Simulation summary

According to DFT-PBEsol, AlCNi₃ (Pm3̄m, No. 221) (-2.25% biaxial strain in the (001) plane) has a volume of 10 Å³/atom. According to PET-OMat-S (machine-learned potential), ordered Na₀.₅Li₀.₅O₄Cl (Amm2, No. 38) (-2.4% biaxial strain in the (100) plane) has a volume of 13 Å³/atom. At the PET-MAD-S 1.6 (machine-learned potential) level, BaHg₂Si₂Se₇ (Pc, No. 7) (+3% biaxial strain in the (001) plane) shows a volume of 32 Å³/atom. According to PET-OMat-S (machine-learned potential), Mg4Hg2SeSTe4 (C2) has a volume of 32 Å³/atom. According to DFT (LDA), PbSiP₂ (P3m1, No. 156) has a volume of 25 Å³/atom. At the AM05 level, Ba2PCl (R-3m) (+1.5% biaxial strain in the (10-10) plane) shows a volume of 36 Å³/atom. When unstrained Ba2PCl (R-3m) is measured, the volume is 35.15 Å³/atom (diffraction). According to rev-vdW-DF2, BN (P6̄m2, No. 187) (+1% biaxial strain in the (0001) plane) has a volume of 9 Å³/atom. Experimentally, unstrained BN (F-43m) has a volume of 5.91 Å³/atom (diffraction). At the DFT-r2SCAN level, Al₆N₅Sb (Cm, No. 8) shows a volume of 13 Å³/atom.